First-principles data

Calculations on the (110) surface of CsTlClI (P4mm) (7.0 Å film) with DFT-LDA yield a theoretical band gap of 3.20 eV.

With r2SCAN meta-GGA, we obtain for HfMoO₅ (Pm) (remark: doubtful) a theoretical band gap of 1.01 eV.

Calculations on Ga₂AlNP₂ (P3m1) with DFT (PBEsol) yield a theoretical band gap of 0.00 eV.

Calculations on the (10-10) face of BaCa₂F₆ (P-3m1) (14.0 Å film) with DFT (PBEsol) yield a theoretical band gap of 5.64 eV.

With r2SCAN meta-GGA, we obtain for rhombohedral lithium niobate (R3c) a theoretical band gap of 4.01 eV. Experiment gives LiNbO3 (R3c) an optical gap of 3.8 eV (optical absorption).

With DFT (PBEsol), we obtain for the (111) surface of Pt3Cd (Pm-3m) (6.9 Å film) a theoretical band gap of 0.00 eV.

With DFT (PBEsol), we obtain for a two-dimensional crystal of NbWSe₄ (remark: doubtful: a reported test of magnetic order or of stability may not show what is said of it) a theoretical band gap of 0.00 eV.

With HSE06@PBE, we obtain for the (010) face of TaNbO₅ (P2₁/m) (9.6 Å film) a theoretical band gap of 4.08 eV.

Calculations on the (001) face of NiAs₂ (nickel diarsenide) (C2/c) (7.9 Å film) with DFT (PBE) yield a theoretical band gap of 0.00 eV. In experiments on bulk NiAs2 (β, rammelsbergite, marcasite type, Pnnm), the band gap is 0.05 eV (ceramic, thermal gap, approximate, from data at 400-500 K, resistivity vs temperature).

With DFT-LDA, we obtain for a two-dimensional crystal of NbW₃TeS₃Se₄ a theoretical band gap of 0.00 eV.

With revPBE, we obtain for the (100) face of YTiGe (P4/nmm) (8.0 Å film) a theoretical band gap of 0.00 eV.

Calculations on the (100) face of HfO₂ (hafnium oxide) (P4₂/nmc) (3.6 Å film) with HSE06@PBE yield a theoretical band gap of 5.65 eV. As measured, bulk HfO2 (monoclinic, P21/c) has a band gap of 5.7 eV.

With DFT (PBEsol), we obtain for the (11-20) face of ordered Ga₀.₇₅Al₀.₂₅N (P3m1) (6.4 Å film) a theoretical band gap of 1.99 eV. In the lab, Ga0.75Al0.25N (alloy) shows an optical gap of 4.2 eV (film, nanostructure, 10 K, approximate absorption edge, waveguide layer in GaN quantum dot heterostructure, photoluminescence excitation).

With HSE06@PBE, we obtain for MgCaO₂ (R-3m) a theoretical band gap of 6.19 eV.

Calculations on the (110) face of orthorhombic tridymite (silica) (C222₁) (13.2 Å film) with PBE+D3(BJ) yield a theoretical band gap of 1.62 eV. Experimentally, bulk SiO2 (quartz, P3121) has a band gap of 9.0 eV (approximate).

Calculations on CuPt-ordered InSb₀.₅As₀.₅ with HSE06+D3(BJ) yield a theoretical band gap of 0.00 eV. In experiments on InSb0.5As0.5 (alloy, zinc blende, F-43m), the band gap is 0.11 eV (film, 5 K, magneto-infrared transmission).